First-principles data

## BaCaCr2O6 (P4/mmm, no. 123)
r2SCAN results
remark: not the ground state
magnetic moment: 0.40 μB/atom

## YBaCuFeO5 (P4mm, no. 99), uniaxial [001] strain of +3%
revPBE results
magnetic moment: 0.49 μB/atom

## SmRuSi (P4/nmm, no. 129)
PBEsol results
magnetic moment: 2.02 μB/atom
measured: saturation moment per atom = 0.05 μB (magnetization)

## VCo4Si10 (I4/mmm, no. 139)
PBE results
magnetic moment: 0.05 μB/atom

## Co2RhNiP2 (P-62m, no. 189), at 5 gigapascals
vdW-DF-cx results
magnetic moment: 0.04 μB/atom

## VTaO4 (P-4m2, no. 115)
MS2 results
magnetic moment: 0.33 μB/atom

## Na2CdVF7 (Imma, no. 74)
PBE+U results
magnetic moment: 0.18 μB/atom

## PdNiAg2 (Pmmm, no. 47), alternating spin-up and spin-down (001) planes
PBEsol results
magnetic moment: 0.00 μB/atom